Calculations on CsNaGeAs2 [Ima2] with PBE yield an electron effective mass of 0.19 m_0.
Calculations on Y3Au3Sb4 [I-43d] (-2.4% (001) biaxial strain) with PBEsol yield a V/N of 22.9 A^3/atom. Measurements on unstrained Y3Au3Sb4 (I-43d) find a volume of 23.66 Å³/atom (diffraction).
Calculations on a sheet of CdBr2 with PBE yield an avg. NN distance r_NN of 2.824 Å, a z_max − z_min of the atomic positions of 3.144 Å, a length of lattice vector a of 4.063 Å and an average nearest-neighbor distance at the 3-coordinate Br site of 2.824 Å.
Calculations on CaPb2Zr3O9 [Amm2] with PBEsol yield a V/N of 14.3 A^3/atom.
Calculations on B12GeC2 [Cm] (+1.2% [001] uniaxial strain) with PBEsol yield a maximum distance from Ge to its first-shell neighbors of 2.122 Å and an average lateral strain of -0.275 %.
Calculations on a freestanding sheet of InTe (indium monotelluride) (uniaxial ΔL/L_0 = +0.5% along the in-plane direction orthogonal to a shortest lattice vector) with GLLB-SC yield a calculated direct band gap of 2.273 eV.
Calculations on Ga5AlN6 [P3m1] (-1.5% (0001) biaxial strain) with PBEsol+D3(BJ) yield a harmonic average of the effective mass of holes over crystal directions of 0.509 m_0.
With PBE, we obtain for Ta2N2PCl [Pc] (+2% biaxial strain in the (010) plane) a length of lattice vector a of 6.131 Å, a b of 5.276 Å, a unit-cell parameter c of 5.675 Å, a density of 8.444 g/cm^3, an avg. NN distance r_NN of 2.231 Å and a shortest bond length from P to its first coordination sphere of 2.543 Å.